Calculated properties

Calculations on a nanosheet of Bi2Te3-type indium sesquitelluride (1-layer slab) with PBE yield an average DOS within approximately ±0.2 eV of the Fermi level of 0.397 states/eV per atom.
Calculations on rhombohedral BaTiO3 [R3m] with PET-OMAD-S (machine-learned potential) yield a mean atomic volume of 13 Å³ per atom. When it is measured, the volume is 12.84 Å³/atom (diffraction).
With PBEsol, we obtain for the point defect C_N (site 1 of 4) in trigermanium tetranitride [No. 159] (1 out of 16) an energy of substitution of 2.9 eV.
Calculations on the (010) surface of WMo [Cmmm] (9.0 Å film) with PBE yield a nearest-neighbor distance averaged over all atoms of 2.679 angstrom, a z_max − z_min of the slab's atomic positions of 6.594 angstrom and a shortest interatomic distance of 2.672 angstrom.
Calculations on a (010)-oriented silicon(IV) oxide surface [No. 33] (film 10.6 angstroms in thickness) with revPBE yield a theoretical band-gap energy of 4.0 eV. When bulk SiO2 (amorphous, fused silica) is measured, the band gap is 9.0 eV (298 K).
Calculations on GeSb2SeTe3 [R3m] with PBE yield an average DOS within approximately ±0.4 eV of the Fermi level of 0.351 states/eV per atom.
With PBEsol, we obtain for the point defect V_Cu⁰ (site 2 of 3) in PtCu₃Al₈ [No. 21] (36-atom supercell, referenced to the pure elements) a defect formation enthalpy ΔH_f of 1.1 eV.
With HSEsol, we obtain for the (110) surface of CaCl2 [Fm-3m] (9.4 Å film) an EA of 1.4 eV.
Calculations on GeSiCSn [No. 160] (with -2% equibiaxial strain parallel to (0001) in the ordered crystal's frame) with optB88-vdW yield an average DOS within approximately ±0.4 eV of the Fermi level of 0.050 states/eV per atom.
Calculations on a nanosheet of 2H-tungsten(IV) sulfide (number of layers: 3) with LDA yield an ionization potential of 5.5 eV. As measured, WS2 (R3m) has an ionisation energy of 5.74 eV (film, 1 layer).
With revTPSS, we obtain for a nanosheet of ordered W₀.₅Mo₀.₅Te₂ [No. 51] (number of layers: 2) an EA of 3.8 eV.
With HSE06, we obtain for a (112̄0)-oriented PbSnSTe surface [No. 160] (film 4.3 angstroms in thickness) a theoretical E_g (direct) of 1.876 eV.
With r2SCAN+D3(BJ), we obtain for the point defect As_S in Cd₃S₂Se [No. 164] (1 out of 8) (remark: doubtful: the average over energy may be far from the value at the Fermi level itself, and can even change the other way) an average DOS within approximately ±0.4 eV of the Fermi level of 0.243 states/eV per atom.
Calculations on ordered Ta₀.₅Nb₀.₅N [No. 44] with PET-OMat-S (machine-learned potential) yield an incompressibility of 333 GPa.
With PBEsol, we obtain for Al substituting for Si (site 3 of 4) in Si6C5Ge [Pmm2] (1 in 24) an average DOS within approximately ±0.4 eV of the Fermi level of 0.057 states/eV per atom.
With PBEsol+D3, we obtain for AlGa₅P₃As₃ [No. 8] (remark: doubtful: it includes the strain energy of another functional's geometry) a heat of formation of -0.4 eV atom⁻¹.
Calculations on MnFe2Co2 [C2/m] with PBEsol yield an average DOS within approximately ±0.2 eV of the Fermi level of 0.990 states/eV per atom, a spin polarisation near the Fermi level of 13.29 % and a largest atomic spin magnetic moment of 2.459 μB.
With PBEsol, we obtain for a (110) thin film of AuPt (ca. 8 Å thick, outermost gold exchanged for lithium) an average DOS within approximately ±0.2 eV of the Fermi level of 0.534 states/eV per atom.
Calculations on the point defect Ga_Ge (site 2 of 3) in ordered Ge₁.₅Si₁.₅N₄ [No. 9] (1 out of 6) with SevenNet-0 (machine-learned potential) yield an energy of substitution of 0.7 eV.
With PBE, we obtain for CuPt-ordered GaAs₀.₅Sb₀.₅ [No. 160] an average DOS within approximately ±0.4 eV of the Fermi level of 0.029 states/eV per atom.
With PBEsol, we obtain for the (001) surface of Ti2NbN3 [I4/mmm] (12.8 Å film) an E_vac − E_F of 3.2 eV.
Calculations on a (010)-oriented ordered Hf₀.₅Ti₀.₅N surface [No. 12] (film 9.3 angstroms in thickness) with PBEsol yield an average DOS within approximately ±0.2 eV of the Fermi level of 0.391 states/eV per atom.
Calculations on YScInN₃ [No. 44] with PET-MAD-S 1.6 (machine-learned potential) yield a mean atomic volume of 13 Å³ per atom.
With r2SCAN, we obtain for a (100)-oriented CuSn₄AuBi₄ surface [No. 5] (film 13.2 angstroms in thickness) (remark: doubtful: it includes the strain energy of another functional's geometry) a specific surface energy of 0.4 J m-2.